DFT results

AlB$_{2}$N$_{3}$ (space group Cm), ε$_{biax}$ = -1% in the (001) plane by PBEsol0 → calculated smallest direct gap 5.293 eV
Ge$_{6}$S$_{2}$SeTe$_{3}$ (space group C2/m) by r²SCAN → volume 23.4 Å³ per atom
CaYIr$_{4}$ (space group F$\bar{4}$3m), ε$_{biax}$ = +2% in the (001) plane by r²SCAN → lowest optical phonon at the zone centre (negative if imaginary) 54.41 cm⁻¹
beta-Si$_{3}$N$_{4}$, pressurized to 6 GPa by PET-MAD-S 1.6 (machine-learned potential) → mean lattice thermal conductivity at 300 K 157.0 W/(m K), lattice thermal conductivity across the c axis at 300 K 100.8 W/(m K), lattice thermal conductivity along the c axis at 300 K 269.5 W/(m K), mean lattice thermal conductivity at 300 K with a single isotope of each element 164.3 W/(m K) [measured: Si3N4 (P63/m) at ambient pressure: thermal conductivity 29 W/(m K) (ceramic, hot-pressed sintered body), thermal conductivity 69 W/(m K) (in the basal plane, 300 K), thermal conductivity 180 W/(m K) (along c, 300 K)]
Si (space group Ia-3), -1% biaxial strain in the (111) plane by HSEsol → energy relative to the unstrained cell 2.569 meV/atom, mean in-plane stress, positive in tension -2.301 GPa
ordered NaBr$_{0.75}$Cl$_{0.25}$ (space group Pm$\bar{3}$m) by r²SCAN → formation energy -1.95 eV per atom
ordered In$_{2}$S$_{1.5}$Se$_{0.5}$Te (space group R3m) by r2SCAN+rVV10 → formation energy -0.59 eV per atom
Cs$_{2}$TlInBr$_{4}$ (space group P2/m) by HSE06 → lattice constant a 8.609 Å, lattice constant b 4.981 Å, lattice constant c 8.626 Å, density 4.309 g/cm³, mean distance to the nearest neighbour 3.468 Å, β of the conventional cell 109.5 °
Ga$_{4}$AlBN$_{6}$ (space group R3) by HSE06+BSE → refractive index at 589 nm with excitons 2.394
BaSr3Sn4O12 (space group P4/mmm) by MACE-MPA-0 (machine-learned potential) → lowest optical phonon at the zone centre (negative if imaginary) 43.77 cm⁻¹
Pt$_{3}$Cd$_{2}$Cu (space group P$\bar{3}$m1) by HSE06 → formation energy -0.23 eV per atom
NaAlSnTe$_{3}$Se (space group P1) by PBEsol → mean electron effective mass 0.46 electron masses
1T-HfSe$_{2}$, -1% uniaxial deformation along [0001] by sX-LDA → calculated smallest direct gap 1.718 eV [measured: unstrained HfSe2 (1T, P-3m1): smallest direct gap 2.02 eV (reflectivity)]
ordered In$_{0.6}$Al$_{0.4}$P$_{0.8}$Sb$_{0.2}$ (space group Imm2) by PBEsol → calculated smallest direct gap 0.603 eV
TiNbN2 (space group Pmma) by PET-OMat-S (machine-learned potential) → lowest optical phonon at the zone centre (negative if imaginary) 181.7 cm⁻¹
D022 Pd$_{3}$In, pressurized to 7.5 GPa by r²SCAN → change in volume -4.090 %